DFT results

In experiments on UPS (P4/nmm), the ordered moment is 1.6 μB (ZrSiS type, for U) and the saturation moment per atom is 0.3467 μB (5 K, spontaneous moment from easy-axis magnetisation).
Task: estimate the r2SCAN meta-GGA result for UPS [P4/nmm] (remark: the magnetic order is undecided).
Answer: maximum on-site magnetic moment 2.24 μB, spontaneous magnetization 0.50 T, Fermi-level spin polarization magnitude 65 % and lowest energy among non-FM spin configurations, referenced to FM 1 meV per magnetic atom

Q: What does r2SCAN meta-GGA give for KFe₂Se₂ [C2/m]?
A: The maximum on-site magnetic moment is 3.04 μB, the spontaneous magnetization is 0.00 T and the Fermi-level spin polarization magnitude is 0.0 %.

Q: What does diffusion Monte Carlo on cohesion (with LDA's fixed nodes, against r2SCAN) give for LiScS₂ [R3̄m]?
A: The ΔE_coh (DMC − DFT) is -0.05 eV/atom.

Task: estimate the r2SCAN+rVV10 result for rock-salt RbI [Fm-3m].
Answer: magnetization M 0.00 μ_B/atom

Q: What does DFT (PBE) give for LiMgGe [P6̄2m]?
A: The V/N is 18.5 Å³ per atom.

Task: estimate the DFT (PBEsol) result for SrNiRuB₂ [P4/nmm].
Answer: magnetization M 0.00 μ_B/atom

Q: What does r2SCAN+U+rVV10 fit to orders, Monte Carlo give for Rb₂NiMnCl₆ [P4/mmm]?
A: The Néel temperature from energy mapping is 232 K.

Task: estimate the DFT (PBE) result for double perovskite Cs₂AgSbCl₆.
Answer: ρ_calc 3.69 g/cm^3, energy relative to competing phases -1 meV/atom and cohesive energy per atom 2.86 eV/atom